Within LDA, In on the Sn site (In_{Sn}) in ζ′-Au5Sn in #155 (sublattice concentration 1/4) (remark: doubtful) is found to have a density of states within about 0.4 eV of the Fermi level of 0.287 states/eV per atom.
The (110) surface of CuSe2 in Pa-3 (4.4 Å film) was studied in PET-OMAD-S (machine-learned potential), where its surface energy equals 0.4 J/m².
In5NP2As2(11-20) surface in #160 (slab thickness = 8.3 Å) was studied in PET-OMat-S (machine-learned potential), where its surface energy equals 0.4 J/m².
Within revPBE, the (110) surface of MgZnO2 in P4/mmm (6.4 Å film) is found to have an ionization energy of 4.3 eV.
LiCu2VS4 in #111 was studied in LAK (remark: doubtful: the cell and its end members may not have kept one structure), where its energy of mixing from Cu3VS4 and Li3VS4 in the P-43m structure equals -5.923 meV/atom.
Within RPBE+D3, P on the Se site (P_{Se}) (next to 3 In) in ordered In0.5Ga0.5Se in #160 (sublattice concentration 1/14) (remark: doubtful: it includes the strain energy of another functional's geometry) is found to have a substitution energy of 1.6 eV.
scheelite-type YVO4 in #88 was studied in PBE, where its volume equals 12 Å³ per atom. When YVO4 (I41/amd) is measured, the volume is 13.28 Å³/atom (diffraction).
Within PBEsol+D3, ordered InSe0.75S0.25 in #4 is found to have an energy of mixing from InS and InSe in the Pnnm structure of 5.264 meV/atom.
Within PBE, AlCu(001) surface in #12 (slab thickness = 13.0 Å) is found to have a surface energy of 1.0 J/m².
Ni2AlAs(100) surface in #31 (slab thickness = 10.6 Å) was studied in LDA, where its calculated band gap equals 0.0 eV.
Pb on the Bi site (Pb_{Bi}) in Cu12AlZnBi2 in #187 (with 25% lead) was studied in r2SCAN+rVV10, where its density of states within about 0.4 eV of the Fermi level equals 0.292 states/eV per atom.
Within r²SCAN, RuCoGeSi(100) surface in #4 (slab thickness = 4.6 Å) (remark: doubtful: it includes the strain energy of another functional's geometry) is found to have a surface energy of 2.1 J/m².